First-principles data

ordered Hf$_{0.5}$Zr$_{0.5}$O$_2$ (Pmmn, No. 59) ((001) biaxial strain, ε = +0.75%) was studied in PBE0@PBE, where its theoretical smallest direct gap equals 6.938 eV.

ordered ZnSe$_{0.5}$Te$_{0.5}$ (P3m1, No. 156) ((0001) biaxial strain, ε = +3%) was studied in Stillinger-Weber (force field), where its energy relative to the unstrained cell equals 18.75 meV/atom and its mean in-plane stress, positive in tension equals 3.598 GPa.

Within GGA-PBEsol, Al$_8$Co$_4$Ti (I4/mmm, No. 139) is found to have a density of states within about 0.4 eV of the Fermi level of 0.695 states/eV per atom.

LiHg6Cd (P4/mmm) (on the lattice of LiAu6Cd) was studied in LAK, where its density of states within about 0.2 eV of the Fermi level equals 0.234 states/eV per atom.

TiHfGeSi$_3$ (C2, No. 5) was studied in LDA, where its shortest distance from Si to its first shell of neighbours equals 2.563 Å and its longest distance from Si to its first shell of neighbours equals 3.294 Å.

Within GGA-PBE, NbZr$_3$N$_4$ (Cmmm, No. 65) (+2.25% shear deformation between [001] and [010]) is found to have a density of states within about 0.2 eV of the Fermi level of 0.378 states/eV per atom.

Within GGA-PBEsol, LuSc$_2$LaO$_6$ (R3, No. 146) is found to have an energy of formation of -3.57 eV per atom.

MgLiP (P4/nmm, No. 129) was studied in GGA-PBEsol, where its theoretical band gap equals 1.48 eV. When MgLiP (F-43m) is measured, the optical gap is 2.43 eV (taken as a direct gap, at an unstated temperature).

Within r²SCAN, Hf$_2$LaKO$_6$ (Amm2, No. 38) is found to have a hole mass (harmonic mean over directions) of 1.377 m_e.

SnZnCs$_6$S$_6$ (Cm, No. 8) was studied in PET-MAD-S 1.6 (machine-learned potential), where its shear modulus (Hill average) equals 6.69 GPa and its Young's modulus (Hill average) equals 17.80 GPa.

RuW (P4/mmm, No. 123) was studied in GGA-PBE, where its density of states within about 0.2 eV of the Fermi level equals 1.005 states/eV per atom and its mean Fermi velocity equals 5.859 10⁵ m/s.

cobalt (Co) (Fm$\bar{3}$m, No. 225) was studied in GGA-PBE, where its net moment equals 1.68 μB per atom. As measured, it has a saturation moment per atom of 1.7 μB (close-packed cubic).